DFT results

With HSE06@PBE, we obtain for monoclinic Ga₆AlP₂As₅ (Cm) (-0.5% uniaxial strain along [100]) (remark: doubtful: the k-mesh, or the interpolation on it, may be too coarse) a computed smallest direct gap of 1.472 eV.
In experiments on unstrained AlAs (F-43m), the smallest direct gap is 3.02 eV (298 K, at zone centre). With HSE06@PBE, we obtain for zincblende aluminium arsenide (-3% biaxial strain in the (001) plane, other dimensions held) a computed smallest direct gap of 3.010 eV.
Calculations on monoclinic TiGeSiO₆ (P2) (-2.4% uniaxial strain along [001]) with PBE0 yield a computed smallest direct gap of 6.830 eV.
Calculations on rhombohedral Ge₃Si₃N₈ (R3) (-3.6% uniaxial strain along [0001]) with HSE06@PBE yield a computed smallest direct gap of 4.622 eV.
Calculations on rhombohedral Bi₃AlO₆ (R3) with HSEsol yield a computed smallest direct gap of 3.493 eV.
With rev-vdW-DF2, we obtain for trigonal W₂Se₃Te (P3m1) (+3% biaxial strain in the (0001) plane, other dimensions held) a computed smallest direct gap of 0.797 eV.
In experiments on AlGa2N3 (alloy, P63mc), the band gap is 4.09 eV (film, photoluminescence peak). With rev-vdW-DF2, we obtain for orthorhombic AlGa₂N₃ (Imm2) a computed smallest direct gap of 2.385 eV.
With GGA-PBEsol, we obtain for ScAlO3 (Cm) (+1.5% biaxial strain in the (100) plane) a computed smallest direct gap of 4.283 eV.
With GGA-PBE, we obtain for orthorhombic dilithium metasilicate (Cmc2₁) (-0.8% biaxial strain in the (100) plane) a computed smallest direct gap of 5.916 eV.
Calculations on monoclinic ScCu₂InO₄ (P2/m) with r²SCAN yield a computed smallest direct gap of 1.576 eV.
With rVV10, we obtain for monoclinic molybdenum sulfoselenide (C2/m) (+2% biaxial strain in the (100) plane) a computed smallest direct gap of 1.172 eV.
With PBE+D3(BJ), we obtain for a freestanding sheet of SnGeO₄ (+1.6% uniaxial strain along a shortest lattice vector) a computed smallest direct gap of 2.714 eV.
With HSE06@PBE, we obtain for monoclinic Ge₆Sn₂Se₇Te (Pm) a computed smallest direct gap of 0.575 eV.
Calculations on rhombohedral Ca₄HfO₆ (R3̄c) with GGA-PBE yield a computed smallest direct gap of 3.838 eV.
Calculations on orthorhombic Na₂Bi₂SO₃ (Imm2) (at 1 GPa) with GGA-PBE yield a computed smallest direct gap of 1.594 eV.
In experiments on MgSe (zinc blende, F-43m), the band gap is 4.05 eV (300 K). Calculations on B4 magnesium selenide with GW (G0W0 from PBE) yield a computed smallest direct gap of 4.141 eV.